DFT results

| Compound | Symmetry | Case | Functional | Remark | Result | lab value |
|---|---|---|---|---|---|---|
| ordered Ga0.75Al0.25Sb | Pmm2 | +1.5% uniaxial deformation along [010] | PBEsol | - | cell volume per atom 29.0 Å^3/atom | - |
| NbIr3 | Pm-3m | - | PBEsol | - | formation energy -0.62 eV/atom | - |
| beta-trisilicon tetranitride | P63/m | under biaxial strain of +1.2% in the (0001) plane | revPBE+D3(BJ) | - | theoretical smallest direct gap 4.664 eV | unstrained Si3N4 (cubic spinel, Fd-3m): band gap = 4.8 eV (powder, soft X-ray absorption and emission spectroscopy) |
| ordered Zr0.5Ti0.5Si | Cmmm | - | PET-OMAD-S (machine-learned potential) | - | minimum optical phonon frequency ω_min at the Γ point (imaginary modes negative) -63.34 cm-1 | - |
| MgGeTe3 | Pm | +2.4% biaxial (001) strain at constant perpendicular cell length | PBE0 | - | theoretical band gap 1.44 eV | - |
| Ta2Zr4CN5 | P3m1 | - | PET-OMat-S (machine-learned potential) | - | VRH shear modulus G 113.8 GPa; polycrystalline Young's modulus (Hill) 294.9 GPa; elastic modulus C11 389.1 GPa; elastic modulus C12 123.9 GPa; elastic modulus C13 169.8 GPa; elastic modulus C33 478.9 GPa | - |
| TiSnS4 | - | sheet, -1% biaxial strain in its plane | HSE06 | - | CBM depth below vacuum 6.14 eV | - |
| Mn3Ga | Pm-3n | +0.5% uniaxial deformation along [111] | PBEsol | - | net spin moment 0.22 μ_B/atom | unstrained Mn3Ga (tetragonal D0_22, I4/mmm): saturation moment per atom = 0.25 μB (approximate value) |
| CaCdGeP2 | P63mc | +2% uniaxial deformation along [11-20] | HSE06 | - | theoretical smallest direct gap 0.379 eV | - |
| MnCdTe2 | R3m | - | WC | not the ground state | net spin moment 1.25 μ_B/atom | - |
| Mn6Hg2CN | P4/mmm | - | revPBE | - | net spin moment 1.91 μ_B/atom | - |
| CuIn | Pm-3m | - | r2SCAN | - | mean density of states in a window of roughly ±0.2 eV centred on EF 0.375 states/eV per atom | - |
| ordered Ge0.625Si0.375 | P3m1 | under biaxial strain of +0.5% in the (0001) plane | Tersoff (force field) | without LO-TO splitting | maximum zone-center phonon frequency (no LO-TO splitting) 435 cm-1 | - |
| WSeTe | - | freestanding sheet, under an in-plane biaxial strain of +2% | CHGNet 0.3.0 (machine-learned potential) | without LO-TO splitting | maximum zone-center phonon frequency (no LO-TO splitting) 221 cm-1 | - |
| Hg2BeS2Se | I-4m2 | - | PBEsol | - | volumetric mass density 6.924 g cm⁻³; average nearest-neighbor distance 2.376 Å; a-axis lattice constant 3.875 Å; c-axis lattice parameter 17.67 Å; ⟨dNN⟩ (Be site, 4-fold coordination) 2.189 Å | - |
| WS2 (tungsten(IV) sulfide) | - | freestanding sheet | r2SCAN | without LO-TO splitting | maximum zone-center phonon frequency (no LO-TO splitting) 436 cm-1 | - |